First-principles data

r2SCAN meta-GGA run on Ge₄Pb₃Si (space group R3m, #160), on the lattice of Sn3SiGe4 (remark: without LO-TO splitting) finished: highest zone-center phonon frequency = 367 cm-1
PET-OMAD-S (machine-learned potential) run on PdPtSi (space group F4̄3m, #216) (remark: without LO-TO splitting) finished: highest zone-center phonon frequency = 326 cm-1
r2SCAN meta-GGA run on CdSe (space group R3m) (remark: without LO-TO splitting) finished: highest zone-center phonon frequency = 198 cm-1
PET-OMat-S (machine-learned potential) run on Rh2MgIn (space group P4/mmm) (remark: without LO-TO splitting) finished: highest zone-center phonon frequency = 294 cm-1
CHGNet 0.3.0+D3(BJ) (machine-learned potential) run on FGaS (space group R3m, #160) (remark: without LO-TO splitting) finished: highest zone-center phonon frequency = 598 cm-1
MACE-MPA-0 (machine-learned potential) run on Ti2VSi2 (space group P4/mbm), +1% uniaxial strain along [110], other dimensions held (remark: without LO-TO splitting) finished: highest zone-center phonon frequency = 412 cm-1
rVV10 run on Bi₂S₂Te (space group C2/m, #12), -0.75% uniaxial strain along [100] (remark: doubtful: it relaxed to a cell whose proportions differ from the given one's by over 8%; without LO-TO splitting) finished: highest zone-center phonon frequency = 227 cm-1
PET-OMat-S (machine-learned potential) run on Co₄NiPdY₆ (space group I4/mmm, #139), -1.2% uniaxial strain along [100] (remark: without LO-TO splitting) finished: highest zone-center phonon frequency = 194 cm-1
r2SCAN meta-GGA run on Mg₂Se₃Sn₂Te (space group Cm, #8), -1% biaxial strain in the (100) plane (remark: without LO-TO splitting) finished: highest zone-center phonon frequency = 241 cm-1
PBEsol+D3 run on tellurium (space group P3₁21, #152), +1% uniaxial strain along [0001], other dimensions held (remark: doubtful: it relaxed to a cell whose proportions differ from the given one's by over 8%; without LO-TO splitting) finished: highest zone-center phonon frequency = 127 cm-1; vs expt.: unstrained Te (crystalline tellurium (helical chains), P3121): highest zone-centre phonon = 144 cm⁻¹ (Raman spectroscopy)
r2SCAN meta-GGA run on Ba2ZnWO6 (space group Fm-3m) (remark: without LO-TO splitting) finished: highest zone-center phonon frequency = 813 cm-1; vs expt.: highest zone-centre phonon = 822 cm⁻¹ (powder, Raman)
HSE12 run on AsCu₂ (space group Fm3̄m, #225) (remark: without LO-TO splitting) finished: highest zone-center phonon frequency = 199 cm-1
Stillinger-Weber (force field) run on HgCdSe2 (space group P3m1) (remark: without LO-TO splitting) finished: highest zone-center phonon frequency = 254 cm-1
GAM run on FeSi-type ruthenium monosilicide (space group P2₁3, #198), -3% biaxial strain in the (111) plane, other dimensions held (remark: without LO-TO splitting) finished: highest zone-center phonon frequency = 526 cm-1
DFT (PBEsol) run on dimagnesium silicate (space group P3̄m1, #164), +0.5% biaxial strain in the (0001) plane (remark: without LO-TO splitting) finished: highest zone-center phonon frequency = 960 cm-1; vs expt.: unstrained Mg2SiO4 (Fd-3m): highest zone-centre phonon = 834 cm⁻¹ (Raman)
rev-vdW-DF2 run on O1-NiO2 (space group P-3m1), +0.75% uniaxial strain along [1-100] (remark: without LO-TO splitting) finished: highest zone-center phonon frequency = 631 cm-1
r2SCAN meta-GGA run on ordered W₀.₅Mo₀.₅Ge₂ (space group C2/m, #12) (remark: without LO-TO splitting) finished: highest zone-center phonon frequency = 270 cm-1
DFT (PBEsol) run on Al₆As₅P (space group C222, #21) (remark: without LO-TO splitting) finished: highest zone-center phonon frequency = 414 cm-1
PET-OMat-S (machine-learned potential) run on As₄MgSn₂Zn (space group I4̄, #82), +1% biaxial strain in the (100) plane (remark: without LO-TO splitting) finished: highest zone-center phonon frequency = 285 cm-1
SevenNet-l3i5 (machine-learned potential) run on CuInTi (space group P6₃mc, #186), on the lattice of HfCuIn (remark: doubtful: it relaxed to a cell whose proportions differ from the given one's by over 8%; without LO-TO splitting) finished: highest zone-center phonon frequency = 183 cm-1
PET-OMat-S (machine-learned potential) run on SrHfAs2O8 (space group P-3m1) (remark: without LO-TO splitting) finished: highest zone-center phonon frequency = 962 cm-1
DFT (PBEsol) run on H4PbNCl3 (space group R3), at 8 GPa (remark: without LO-TO splitting) finished: highest zone-center phonon frequency = 3288 cm-1
r2SCAN meta-GGA run on CrBiO4 (space group C2/c) (remark: without LO-TO splitting) finished: highest zone-center phonon frequency = 793 cm-1
r2SCAN+D3(BJ)-ATM run on Cs₂F₅OTa (space group I4mm, #107) (remark: without LO-TO splitting) finished: highest zone-center phonon frequency = 884 cm-1